Task: estimate the MACE-MPA-0 (machine-learned potential) result for Ca2RuAu3O6 [C2/m].
Answer: volume per atom 15.2 A^3/atom

Q: What does CHGNet 0.3.0 (machine-learned potential) give for SrCuO2 [Cmcm] (-3.6% uniaxial strain along [001])?
A: The volume per atom is 14.4 A^3/atom.

Task: estimate the MACE-MPA-0 (machine-learned potential) result for FePd8Cu2 [C2/m] (+1% biaxial strain parallel to (001)).
Answer: volume per atom 14.8 A^3/atom

Q: What does PET-OMat-S (machine-learned potential) give for GaSbO4 [Pnc2]?
A: The volume per atom is 11.1 A^3/atom.

Task: estimate the DFT-r2SCAN result for SnPdTe3Se [P3m1] (-0.75% biaxial strain parallel to (0001)).
Answer: volume per atom 27.0 A^3/atom

Task: estimate the DFT-HSE06 result for RaNiCl6 [R-3m].
Answer: volume per atom 26.1 A^3/atom

Task: estimate the DFT-PBEsol result for FeB [P-6m2] (+0.75% [1-100] uniaxial strain).
Answer: volume per atom 8.0 A^3/atom
In the lab, unstrained FeB (Pnma) shows a volume of 8.23 Å³/atom (300 K, diffraction).

Q: What does DFT-PBEsol give for UNi4In [F-43m]?
A: The volume per atom is 13.8 A^3/atom.